At the r²SCAN level, Ca3Fe2O6Sr (No. 8) shows a magnetization M of 0.00 Bohr magnetons per atom. At the GGA-PBE level, alpha-quartz GeO2 (P3121) (remark: doubtful) shows a directional harmonic mean hole mass ⟨1/mh*⟩⁻¹ of 4.498 m₀. At the LDA level, O6RuSnSr2 (No. 12) shows a magnetization M of 0.20 Bohr magnetons per atom. At the SCAN level, ordered AuAl1.25Ga0.75 (No. 111) (ordered P-42m structure with 58% unlike-atom pairs) shows a mean density of states in a window of roughly ±0.4 eV centred on EF of 0.313 states/eV per atom. According to AM05, N2ScTi (No. 164) has a theoretical electronic band gap of 0.00 eV. According to PBE+D3(BJ), AlInSe2Te (No. 8) (under uniaxial strain of -0.75% in the [100] direction) has a V/N of 25.4 A^3/atom. At the r²SCAN level, AgBiO2 (No. 99) shows a theoretical electronic band gap of 0.15 eV. According to HSE06@PBE, ordered Hf0.25Zr0.75O2 (No. 25) (+3% equibiaxial strain in (001)) has a theoretical direct band gap of 5.648 eV. According to r²SCAN, ordered Si0.5Sn0.5 (No. 225) (remark: doubtful: it includes the strain energy of another functional's geometry) has a total energy with respect to the Cm structure of 272.7 meV per atom. At the GGA-PBEsol level, PtNiS2 (Pmmm) (-1.5% biaxial strain in the (001) plane) (remark: doubtful) shows a Fermi-surface average of vF of 2.803 10⁵ m/s. At the AM05 level, Au10BaLa (No. 47) shows a mean density of states in a window of roughly ±0.4 eV centred on EF of 0.427 states/eV per atom. According to PET-OMAD-S (machine-learned potential), Ca2ZnO2Cl2 (I4/mmm) (at 10 GPa) (remark: without LO-TO splitting) has a highest-frequency Γ mode without LO–TO splitting of 691 cm⁻¹. At the MACE-MPA-0 (machine-learned potential) level, AlHf2KO6 (No. 38) shows a bulk modulus B of 59 GPa. According to WC, a sheet of ZrSiTe has a vacuum work function of 4.74 eV. At the MACE-MPA-0 (machine-learned potential) level, Bi2CoFeO6 (No. 146) shows a c44 of 33.90 GPa, a Voigt-Reuss-Hill Poisson ratio ν_VRH of 0.289, a longitudinal acoustic velocity (polycrystalline average) of 3.864 km/s, a polycrystalline transverse sound velocity of 2.104 km/s and a Debye temperature from elastic wave velocities of 297.3 K. According to SCAN, rocksalt tantalum carbide has a V/N of 11.0 A^3/atom. Experiment gives it a volume of 11.04 Å³/atom (diffraction).